Calculated properties

## MgCoSb [F-43m]
PET-OMat-S (machine-learned potential) results
remark: without LO-TO splitting
top zone-centre optical mode: 258 cm⁻¹

## LiRuF6 [P312], +1% biaxial strain in the (11-20) plane
DD-PBE0 results
max. atomic spin moment m_s: 1.977 Bohr magnetons

## Ag3PO4 [P-3m1], uniaxial strain ε = -0.5% along [11-20]
HSE results
lattice constant a: 6.838 Å
c lattice constant: 5.759 Å
density ρ: 5.984 g/cc
mean nearest-neighbour distance: 1.811 Å
shortest Ag–neighbor distance in the first coordination shell: 2.250 Å
distance from silver to the furthest atom in its first coordination sphere: 2.691 Å
measured: unstrained Ag3PO4 (P-43n): density = 6.37 g/cm³

## LaYMgAl [Imm2]
r²SCAN+SOC results
atomic volume: 27.1 Å^3/atom

## ordered Ba1.5Sr0.5SnS4 [C2]
GGA-PBEsol results
ΔE_f: -1.48 eV atom⁻¹

## La2Cr2O3Te2 [I4/mmm]
HSE results
remark: not the ground state
ΔE_f: -2.25 eV atom⁻¹

## 3R-GaSe, uniaxial strain ε = +2% along [1-100]
DD-r²SCANH results
theoretical direct band gap: 1.977 eV
measured: unstrained GaSe (R3m): band gap = 2.1 eV (Photoluminescence)

## TlPF6 [R-3m]
PET-MAD-S 1.6 (machine-learned potential) results
frequency of the lowest Γ-point optical mode (negative values denote imaginary frequencies): -51.01 cm⁻¹

## ordered Mg0.5Cd0.5O [R3m], external pressure of 4 GPa
GW (G0W0 from r²SCAN) results
theoretical band gap: 2.29 eV

## B2NP [P-4m2], (110) biaxial strain, ε = -3%
GFN1-xTB (tight binding) results
frequency of the lowest Γ-point optical mode (negative values denote imaginary frequencies): 229.5 cm⁻¹

## Cd4BeTe5 [Imm2]
PET-MAD-S 1.6 (machine-learned potential) results
frequency of the lowest Γ-point optical mode (negative values denote imaginary frequencies): 29.08 cm⁻¹
isotropic average of the lattice thermal conductivity tensor at 300 K: 3.603 W/(m·K)
Tr(κ_L)/3 at 300 K with zero isotopic mass variance: 3.655 W/(m·K)

## ordered Mg0.75Cd0.25O [C2/m]
GGA-PBEsol results
remark: without LO-TO splitting
top zone-centre optical mode: 548 cm⁻¹

## AsF3 [Pna21], at 3 GPa
HSE06+D3(BJ) results
theoretical band gap: 6.58 eV

## CsLiCdO2 [P3m1]
GGA-PBEsol results
compression modulus: 60 GPa

## ordered Cs0.5Rb0.25K0.25F [P2/m]
GGA-PBEsol results
atomic volume: 23.3 Å^3/atom

## Y2Sc2AlN5 [R3m], uniaxial strain ε = +1% along [1-100]
HSE results
theoretical direct band gap: 2.020 eV
strain-induced change in total energy: 1.044 meV/atom
σ_uniaxial (tensile > 0): 2.768 GPa